- Mo₂WSe₂Te₄ [P-6m2], neutral antisite molybdenum on the tungsten sublattice (MoW), 36-atom cell: r2SCAN+rVV10 mean outward shift of the defect site's first shell of neighbours 0.004 Å, largest shift of a host atom 0.009 Å
- SrAl4O7 [C2/c], As substituting for O (site 1 of 4), 1 in 28: r2SCAN+D3(BJ) net spin moment of the cell 1 μB, largest spin moment on one atom 0.342 μB
- Al₃Ni₅(100) surface [Pbam], 7.4 Å film: HSE06 work function 4.37 eV
- 1T-TiTe2 [P-3m1]: LDA density of states within about 0.4 eV of the Fermi level 0.517 states/eV per atom
- CuGeO₃, neutral germanium vacancy (VGe) in a sheet, 30-atom cell: PBEsol (remark: not the ground state; doubtful) ionization potential 6.51 eV
- ZrHf₃Se₆Te₂ [P2/m], neutral selenium self-interstitial (Seᵢ), 24-atom cell, from the pure elements: rev-vdW-DF2 (remark: doubtful: it includes the strain energy of another functional's geometry) defect formation energy 1.78 eV
- MoW₃Nb₂C₆ [Pmm2], neutral carbon vacancy (VC) (site 3 of 6), 48-atom cell: r2SCAN+SOC density of states within about 0.4 eV of the Fermi level 0.408 states/eV per atom
- Ge3Si3C2 [Pmm2]: r2SCAN density of states within about 0.4 eV of the Fermi level 0.045 states/eV per atom
- HfCu₂S₃(010) surface [P2₁/m], 7.3 Å film: HISS theoretical band gap 2.63 eV
- La₄Br₅Cl [C2/m], neutral lanthanum vacancy (VLa) (next to 4 Br and 2 Cl), 30-atom cell: r2SCAN+SOC density of states within about 0.4 eV of the Fermi level 0.415 states/eV per atom
- antiferrodistortive TiSrO₃, lead substituting for titanium (PbTi), 1 in 8: Hartree-Fock theoretical widest gap near the Fermi level 12.39 eV, theoretical gap between filled and empty levels 12.39 eV [observed: TiSrO3 (perovskite, I4/mcm): band gap = 3.25 eV (single crystal, 8 K, time-gated photoluminescence)]
- W₃PN₂ [R32]: PET-MAD-S 1.6 (machine-learned potential) energy of formation 0.00 eV per atom
- MgSc2Ir [P4/mmm]: r2SCAN+SOC theoretical band gap 0.00 eV
- LiRaAgAs2 [I-4m2], neutral Ag-on-Li antisite, 25-atom cell, from the pure elements: r2SCAN defect formation energy 1.26 eV
- Zn₆AuCu₂Ta₃ [Cmmm]: HSE06 energy of formation -0.09 eV per atom
- NbWSi3C5 [P3m1], neutral Si vacancy (site 3 of 3), 40-atom cell, from the pure elements: BEEF-vdW (remark: doubtful: it includes the strain energy of another functional's geometry) defect formation energy 5.44 eV